Ag2Ba2LiKTe6 (space group Pmmn, #59) by r²SCAN+rVV10 -> ΔEf -1.09 eV per atom
Al6Ga6NiLa4 (space group Im-3m, #229) by a learned potential, quasi-harmonic to first order, on a structure that the potential relaxed and DFT didn't -> average linear thermal expansion coefficient at room temperature (machine-learning potential) 14.6 ppm/°C, mean linear thermal expansion coefficient from 300 to 1000 K predicted by a machine-learning potential 15.2 ppm/°C, average Grüneisen parameter at room temperature from a machine-learning potential 1.71, thermal pressure coefficient at room temperature from a machine-learning potential 3.30 MPa/K, lattice thermal expansion coefficient (1/a)(da/dT) at room temperature with an ML potential 14.6 ppm/°C, αb (300 K, MLIP) 14.6 ppm/°C
PtOsZr2Sb2 (space group P-4m2, #115), gap: HSE06, wavelength: 365, period: 100, width: 30, height: 150 by Meep, on PBEsol with the gap of HSE06 -> extinction ratio of the wire grid at 365 nm 52.1 dB, optical transmission through the wire-grid polarizer (WGP) at 365 nm 52 %
CsLaTe2 (space group R-3m), (10-14) surface by r²SCAN+rVV10 -> surface energy 0.35 J/m^2
Ag2GaAlSe4 (space group I-4) by r2SCAN meta-GGA -> bulk modulus K 58 GPa
ordered ZnSb0.5As0.5 (space group P2_12_12_1, #19), temperature: 300 by derived from AMSET without the carriers' screening of phonons (r²SCAN's bands fitted to HSE06's, with spin-orbit coupling), and from the phonons' Boltzmann equation (r²SCAN+rVV10) -> maximum n-type thermoelectric figure of merit at 600 K (κL scaled from 300 K) 1.56
SiTe2 (130) surface (space group Ibam, #72) by r2SCAN meta-GGA -> surface energy 0.05 J/m^2
Ga4Si2As2TeSe3 (space group P3m1, #156) by HSE06 hybrid DFT -> calculated VBM–CBM gap 1.11 eV
Cd2MgSb6 (space group F222, #22) by HSE06 hybrid DFT -> calculated smallest direct band-gap energy Eg,dir 0.69 eV
α-MnSe (space group Fm-3m) by r²SCAN+U, at 300 K with vibrations -> r2SCAN+U volume at room temperature including vibrational effects 20.83 Å3/atom; vs lab value: volume 20.66 Å³/atom (diffraction)
Hf6Al6Ga6ScLa6Ca6SbO48 (11-1) surface (space group P1, #1) by r2SCAN meta-GGA -> surface energy 1.38 J/m^2
orthorhombic MgSiN2 (space group Pna21) by r²SCAN+rVV10 -> cell volume per atom 10.6 Å3/atom